DFT results

Within PET-OMat-S (machine-learned potential), MoRh$_{3}$Pt$_{4}$ [I4/mmm] is found to have a mean atomic volume of 15.0 Å^3/atom.
SnS2 [R-3m] was studied in rev-vdW-DF2, where its mean atomic volume equals 23.0 Å^3/atom.
Within PBEsol, YIn$_{2}$Ga$_{2}$N$_{5}$ [Immm] is found to have a mean atomic volume of 11.7 Å^3/atom.
Within PBEsol, Zr$_{3}$Ge$_{4}$ [Cmcm] is found to have a mean atomic volume of 18.3 Å^3/atom.
Sr$_{2}$MgAsPO$_{8}$ [R3m] was studied in r2SCAN, where its mean atomic volume equals 12.6 Å^3/atom.
C$_{22}$H$_{18}$N$_{4}$O$_{6}$S$_{2}$ [P2$_{1}$/c] (+1% uniaxial strain along [100]) was studied in r²SCAN+D3(BJ)-ATM, where its mean atomic volume equals 9.9 Å^3/atom. As measured, unstrained C22H18N4O6S2 (P21/c) has a volume of 9.99 Å³/atom (123 K, diffraction).
In$_{5}$Ga$_{2}$PSb$_{6}$ [R3m] was studied in MACE-MPA-0+D3(BJ) (machine-learned potential), where its mean atomic volume equals 31.6 Å^3/atom.
NaSrSnNbO$_{6}$ [F$\bar{4}$3m] was studied in r2SCAN, where its mean atomic volume equals 12.9 Å^3/atom.
Within PBEsol, Sr4Sn3O10 [I4/mmm] (+2.4% biaxial strain in the (100) plane) is found to have a mean atomic volume of 14.5 Å^3/atom.
Within r2SCAN, NiPdAuZn$_{3}$ [I4/mmm] (+1.5% biaxial strain in the (110) plane) is found to have a mean atomic volume of 13.9 Å^3/atom.
Ba3FeSn2O9 [P-3m1] was studied in MS1, where its mean atomic volume equals 13.7 Å^3/atom.
Within PBEsol, MgGeAl2In2Te8 [Cm] is found to have a mean atomic volume of 30.3 Å^3/atom.
Within PBEsol, Nb$_{2}$Cu$_{3}$Ti [P6$_{3}$/mmc] is found to have a mean atomic volume of 14.1 Å^3/atom.
Within SevenNet-0 (machine-learned potential), BaPdGa [P2$_{1}$/c] is found to have a mean atomic volume of 27.8 Å^3/atom.
Rb$_{2}$PdSSe [C2/m] (C2/m order with 50% unlike pairs) was studied in PET-MAD-S 1.6 (machine-learned potential), where its mean atomic volume equals 27.8 Å^3/atom.
Within r²SCAN+D3(BJ)+SOC, AlW$_{5}$ [C2/m] is found to have a mean atomic volume of 15.5 Å^3/atom.
Ta$_{2}$WGe$_{2}$ [P4/mbm] was studied in r2SCAN, where its mean atomic volume equals 16.0 Å^3/atom.
Within PBEsol, Sc3CoIn [P63/mmc] is found to have a mean atomic volume of 20.3 Å^3/atom.
copper zinc tin sulfide (Cu$_{2}$ZnSnS$_{4}$) [Ama2] (+2.4% uniaxial strain along [100]) was studied in r2SCAN, where its mean atomic volume equals 20.1 Å^3/atom. As measured, unstrained Cu2ZnSnS4 (I-4) has a volume of 20.02 Å³/atom (293 K, diffraction).
Se [Cmcm] was studied in LDA, where its mean atomic volume equals 27.2 Å^3/atom. When Se (P21/c) is measured, the volume is 29.81 Å³/atom (299 K, diffraction).
Within r2SCAN, HgZnSSe [P63mc] is found to have a mean atomic volume of 24.4 Å^3/atom.
Within PET-OMat-S (machine-learned potential), Ba$_{2}$SrFeO$_{6}$ [Fm$\bar{3}$m] is found to have a mean atomic volume of 15.5 Å^3/atom.
Within SevenNet-0 (machine-learned potential), TiPdAu6 [C2/m] (-2% uniaxial strain along [100]) is found to have a mean atomic volume of 17.3 Å^3/atom.
Within PBEsol, Ga$_{3}$BN$_{2}$P$_{2}$ [Pm] is found to have a mean atomic volume of 14.1 Å^3/atom.
CuInSn [P4mm] (at 4 GPa) was studied in optB88-vdW, where its mean atomic volume equals 20.4 Å^3/atom.
Within PBEsol, PtIr5Al6 [Cmmm] is found to have a mean atomic volume of 13.6 Å^3/atom.
Within PBEsol, LaYNi$_{2}$Ge$_{4}$ [Amm2] (+0.75% biaxial strain in the (001) plane) is found to have a mean atomic volume of 18.2 Å^3/atom.
Within PBEsol, MoRu$_{6}$Co$_{3}$ [P3m1] (+2% biaxial strain in the (10-10) plane) is found to have a mean atomic volume of 13.1 Å^3/atom.
SrCaMg4O6 [C2/m] (+1.5% biaxial strain in the (001) plane) was studied in rigid-ion Morse (force field), where its mean atomic volume equals 12.2 Å^3/atom.
Within PBEsol, Zr$_{2}$Cr$_{2}$AlC$_{3}$ [P6$_{3}$/mmc] is found to have a mean atomic volume of 12.3 Å^3/atom.
Mn$_{3}$NbCd$_{8}$ [P3m1] (at 10 GPa) was studied in MACE-MPA-0 (machine-learned potential), where its mean atomic volume equals 18.5 Å^3/atom.
Within PBEsol, V$_{3}$Cr$_{4}$ [R$\bar{3}$] (+0.5% uniaxial strain along [0001]) is found to have a mean atomic volume of 11.8 Å^3/atom.